CoCuAl5 in R3m
functional: MACE-MPA-0 (machine-learned potential)
lowest optical phonon at the zone centre (negative if imaginary): 52.34 cm⁻¹

TiVCSi in Pmm2, neutral C_i, calculated in a cell of 32 atoms
functional: HSE06
remark: doubtful: the average over energy may be far from the value at the Fermi level itself, and can even change the other way
density of states within about 0.4 eV of the Fermi level: 0.395 states/eV per atom

Ta8W in I4/mmm, neutral H_i, 27-atom supercell, W-rich conditions
functional: PBEsol
formation energy: -0.49 eV

BaRu2Ge2 in Fddd, neutral Ru interstitial, 30-atom cell, from the pure elements
functional: HSE06
remark: doubtful: it includes the strain energy of another functional's geometry
formation energy: 2.63 eV

CaMg6VO8 in P4/mmm
functional: SCAN0
calculated gap between filled and empty levels: 3.715 eV
largest spin moment on one atom: 2.643 μB

ScNiAl4 in P21/m, (110) surface, 11.4 Å film
functional: LDA
density of states within about 0.2 eV of the Fermi level: 0.469 states/eV per atom

Zr5In3 in Fmmm
functional: PBEsol
density of states within about 0.2 eV of the Fermi level: 1.040 states/eV per atom
shear modulus (Hill average): 29.16 GPa
Young's modulus (Hill average): 79.89 GPa
Poisson's ratio (Hill average): 0.370
longitudinal speed of sound in a polycrystal: 4.279 km/s
transverse speed of sound in a polycrystal: 1.945 km/s

Pb3O4 in P42/mbc, Ge substituting for Pb (3-fold site), 1 in 12
functional: r2SCAN+rVV10
calculated widest gap near the Fermi level: 0.997 eV
calculated gap between filled and empty levels: 0.997 eV
experiment: undoped Pb3O4 (P42/mbc): band gap = 2.1 eV (powder, optical)

ZrPdSi in Pnma
functional: B3LYP
remark: doubtful: the cell isn't fully relaxed
calculated widest gap near the Fermi level: 0.472 eV
calculated gap between filled and empty levels: 0.472 eV

Au4AgCu2Sn5 in P3m1, neutral Sn vacancy (site 2 of 5), 36-atom cell
functional: r2SCAN+D3(BJ)
density of states within about 0.4 eV of the Fermi level: 0.358 states/eV per atom

Y2NiSi2 in C2/m, (010) surface plane, thickness t = 8.3 Å
functional: r2SCAN
density of states within about 0.2 eV of the Fermi level: 0.796 states/eV per atom

La2FeGe4 in Amm2, (010) surface plane, thickness t = 8.7 Å
functional: PBEsol
density of states within about 0.2 eV of the Fermi level: 0.667 states/eV per atom
spin polarisation near the Fermi level: -9.64 %
largest spin moment on one atom: 1.395 μB